Calculated properties

Formula; Space group; System; Functional; Remark; Calculated Eg [eV]; experiment
Mn2CaBaO6; P4/mmm, No. 123; -; DFT (PBEsol); not the ground state; 0.00; -
ordered BaCl0.4Br1.6; P4/n, No. 85; -; HSE06@PBE; -; 5.54; -
α-PbO2-type GeO2; -; -; HSEsol; -; 3.75; GeO2 (rutile, P42/mnm): band gap 4.68 eV (10 K, optical absorption)
Pt3ZrSi4; Pm, No. 6; under biaxial strain of +1.5% in the (001) plane; WC; -; 0.00; -
PbGeO2; P4/nmm, No. 129; -; DFT (LDA); -; 1.19; -
LaCuOS; P4/nmm; -1% biaxial strain in the (001) plane; DFT (PBEsol); -; 1.59; unstrained LaCuOS (tetragonal layered LaCuOS-type, P4/nmm): band gap 3.14 eV (powder, optical absorption edge)
Co2NiCu2Al5; P4mm; +1.5% biaxial strain in the (001) plane, other dimensions held; DFT (PBEsol); -; 0.00; -
InLiH2F2; R3m; -; mBJ; -; 4.87; -
HfNb3S8; P4/mmm; at 5 GPa; DFT (PBEsol); -; 0.00; -
ordered Zr0.75Ti0.25O2; P-43m, No. 215; -; PBE0; -; 5.93; -
10H-ZnS; -; -; HSE06@PBE; -; 3.42; ZnS (phase not stated): band gap 3.7 eV (0 K)
In2AgNiPd; P3m1, No. 156; under biaxial strain of +0.75% in the (0001) plane; DFT (PBEsol); -; 0.00; -
HfMgSi2O7; C2, No. 5; under biaxial strain of -1.2% in the (010) plane; HSE06@PBE; -; 6.58; -
ordered CdSe0.5Te0.5; R3m, No. 160; +2% biaxial (0001) strain at constant perpendicular cell length; HSE06@PBE; -; 0.73; -
cubic TiSrO3; -; under biaxial strain of +0.5% in the (001) plane; GW (G₀W₀@PBE); -; 3.15; unstrained TiSrO3 (Pm-3m): band gap 3.2 eV (powder, photoelectrochemical photocurrent spectrum)
Ga5InSbAs5; P3m1, No. 156; under biaxial strain of -1% in the (0001) plane; DFT (LDA); -; 0.00; -
ordered In0.5Al0.5N; P3m1, No. 156; pressurized to 6 GPa; B3LYP; -; 2.56; In0.5Al0.5N (alloy, wurtzite, P63mc): optical gap 2.56 eV (film, sputtered on sapphire, degenerate n-type 10^20-10^21 cm-3, Burstein-Moss shifted)
WTeO6; P4/mmm, No. 123; -; DFT (r2SCAN); doubtful; 0.22; -
Sn3TiS8; R-3m, No. 166; constrained to the ZrSn3S8 lattice; WC; -; 0.33; -
Ge2N2O; Cmc21, No. 36; under biaxial strain of +1.5% in the (001) plane; PBE+D3; -; 2.30; -
MoHfN2; P-6m2, No. 187; -; rSCAN; -; 0.00; -
MoTeSe; -; 2D sheet; DFT (PBEsol); -; 0.00; -
CuK2PCl6; Fm-3m, No. 225; -; rev-vdW-DF2; doubtful: the gap is so narrow that the bands may be crossed or inverted; 0.11; -
ordered Cd0.5Hg0.5Se; P3m1, No. 156; under biaxial strain of +1% in the (0001) plane; hybrid DFT (HSE06); -; 0.57; -
CaCl2; Fm-3m; +3% biaxial strain in the (001) plane, other dimensions held; GW (G₀W₀@PBE); -; 7.46; unstrained CaCl2 (Pnnm): band gap 10.5 eV (single crystal, XPS and quantum yield)
Ni4CoRu3; P2/m, No. 10; -; DFT (PBE); -; 0.00; -
ordered PbS0.75Se0.25; P4/mmm, No. 123; -; hybrid DFT (HSE06); -; 0.61; -
W2MoCrN4; P3m1; -1% biaxial strain in the (10-10) plane; DFT (PBE); doubtful; 0.00; -
Rb2WI6; Fm-3m; -; DFT (r2SCAN); -; 0.00; -
KCuZrS3; Cmcm; -; B3LYP; -; 1.93; band gap 1.4 eV (powder, diffuse reflectance)
LaRu3Si2; P6/mmm; -1% biaxial strain in the (10-10) plane; DFT (PBE); -; 0.00; unstrained LaRu3Si2 (phase not stated): band gap 0 eV (a metal, no gap)
Ga2InP2Sb; P3m1, No. 156; -; HSEsol; -; 0.00; -